Ag1 Mn1 S2 (#194) by DFT-r2SCAN (remark: doubtful: it relaxed to a cell whose proportions differ from the given one's by over 8%) => density of states within about 0.2 eV of the Fermi level 0.417 states/eV per atom, spin polarisation near the Fermi level 100 %, largest spin moment on one atom 3.824 μB
Au6 Lu1 Y1 (#25), under uniaxial strain of -0.75% in the [001] direction by r2SCAN-L => density of states within about 0.2 eV of the Fermi level 0.334 states/eV per atom
L10 NiFe by DFT-PBEsol => density of states within about 0.2 eV of the Fermi level 0.645 states/eV per atom, mean Fermi velocity 4.574 10⁵ m/s, spin polarisation near the Fermi level -28.19 %, largest spin moment on one atom 2.541 μB; vs lab value: Fe0.5Ni0.5 (alloy, Fm-3m): ordered moment = 2.54 μB (single crystal, for Fe, 300 K, disordered, neutron scattering)
Cs3 Mn1 O4 (#121), in the unit cell of Cs₃ReO₄ by DFT-PBEsol => mean electron effective mass 1.40 m_e
Co3 Si1 Ti2 (#164) by PET-OMat-S (machine-learned potential) => volume 12.4 Å³/atom
hexagonal Laves phase Mn2Co3Ge (P63/mmc), -1% biaxial strain in the (11-20) plane by r2SCAN+rVV10 => net magnetic moment 2.13 μB/atom
Ga4 Ge1 Pb4 S12 (#114) by DD-PBE0 => calculated smallest direct gap 3.336 eV; vs lab value: band gap = 2.35 eV (optical spectrum)
La4RhAu2In (R-3m) by DFT-r2SCAN => lattice constant a 5.360 Å, lattice constant c 25.73 Å, density 9.084 g/cm³, mean distance to the nearest neighbour 3.083 Å, longest distance from La to its first shell of neighbours 3.698 Å
Ir3 La1 Ni2 (#191) by N12 => formation energy -0.41 eV/atom
double perovskite Ba₂LuRuO₆, initially R3̄ by HSE12 (remark: not the ground state) => net magnetic moment 0.30 μB/atom
Ag3AlGa2S6 (P31c), +2.4% uniaxial strain along [11-20] by DFT-r2SCAN => lattice constant c 13.64 Å, density 5.012 g/cm³, mean distance to the nearest neighbour 2.412 Å, shortest distance from Ag to its first shell of neighbours 2.416 Å, longest distance from Ag to its first shell of neighbours 2.784 Å, mean transverse strain -0.724 %
C2 Si5 (#160) by DFT-PBEsol => density of states within about 0.4 eV of the Fermi level 0.264 states/eV per atom